{"compound": "Cu", "space_group": "Fm-3m", "system": "point defect Rh(Cu), 1 in 27", "method": "PBEsol", "remark": "doubtful", "density of states N(E) averaged over approximately E_F ± 0.4 eV [states/eV per atom]": 0.299}
{"compound": "NbPd₄Pt", "space_group": "Cmmm", "system": "(100) surface plane, 5.9 Å film", "method": "HSE06", "work function Φ [eV]": 4.61}
{"compound": "TiCoAl4", "space_group": "Amm2", "system": "neutral Al-on-Co antisite, 36-atom cell", "method": "r2SCAN", "density of states N(E) averaged over approximately E_F ± 0.4 eV [states/eV per atom]": 0.498}
{"compound": "MgS", "space_group": "P6₃mc", "method": "PBEsol", "formation energy [eV per atom]": -1.42, "measured": "MgS (Fm-3m): formation enthalpy -345 kJ/mol (298 K, thermochemical tables)"}
{"compound": "BeCd4Se5", "space_group": "I-4", "method": "r2SCAN", "bulk modulus K [GPa]": 57}
{"compound": "TaNb2VN4", "space_group": "P-6m2", "system": "neutral V vacancy, 32-atom cell, from the pure elements", "method": "HSE06", "remark": "doubtful: it includes the strain energy of another functional's geometry", "formation energy E_f [eV]": 4.18}
{"compound": "BaF₆Os", "space_group": "R-3", "method": "HISS", "remark": "doubtful", "hole effective mass (harmonic mean over directions) [m_0]": 7.584}
{"compound": "La₃NiSn", "space_group": "P6₃/mmc", "system": "point defect Cd(Sn), 1 in 6", "method": "HSE06", "density of states N(E) averaged over approximately E_F ± 0.4 eV [states/eV per atom]": 0.822}